Computed values

SrZnAl<sub>2</sub>O<sub>5</sub> (C2, No. 5) by PBEsol => bulk modulus B 105 GPa
Al3RhGa2 (Immm) by MACE-MPA-0 (machine-learned potential) => bulk modulus B 88 GPa
Ga<sub>7</sub>As<sub>6</sub>Bi (I-4m2, No. 119) by PBEsol => bulk modulus B 63 GPa
AgAl<sub>4</sub>Si (P4/mmm, No. 123) by PBEsol => bulk modulus B 85 GPa
SrAg2PbS4 (I-42m) by r2SCAN => bulk modulus B 49 GPa
Ag2CdSnTe4 (I-42m) by PET-OMat-S (machine-learned potential) => bulk modulus B 36 GPa
Ir<sub>2</sub>CuNi (I-4m2, No. 119) by PET-OMat-S (machine-learned potential) => bulk modulus B 241 GPa
MgLa<sub>2</sub>HfO<sub>6</sub> (R3, No. 146) by PBEsol => bulk modulus B 113 GPa
α-AlF3 (R-3c) by r2SCAN => bulk modulus B 48 GPa [expt.: bulk modulus 53.06 GPa (powder, 295 K, diamond-anvil X-ray diffraction)]
Au<sub>4</sub>In<sub>7</sub>Cu (P-43m, No. 215) by PET-OMAD-S (machine-learned potential) => bulk modulus B 73 GPa
Ti<sub>4</sub>Ta<sub>4</sub>Se<sub>3</sub>S (I4mm, No. 107) by rVV10 => bulk modulus B 68 GPa
Lu<sub>3</sub>TeS<sub>2</sub> (P-3m1, No. 164) by PET-OMat-S (machine-learned potential) => bulk modulus B 85 GPa
TaWCu<sub>2</sub> (Pm, No. 6) by PET-OMat-S (machine-learned potential) => bulk modulus B 199 GPa
YScCTe (P-6m2, No. 187) by PET-OMAD-S (machine-learned potential) => bulk modulus B 96 GPa
Ti<sub>3</sub>W<sub>5</sub> (Im-3m, No. 229) by LDA => bulk modulus B 246 GPa
RuAl<sub>2</sub> (Pnma, No. 62) by PET-OMAD-S (machine-learned potential) => bulk modulus B 165 GPa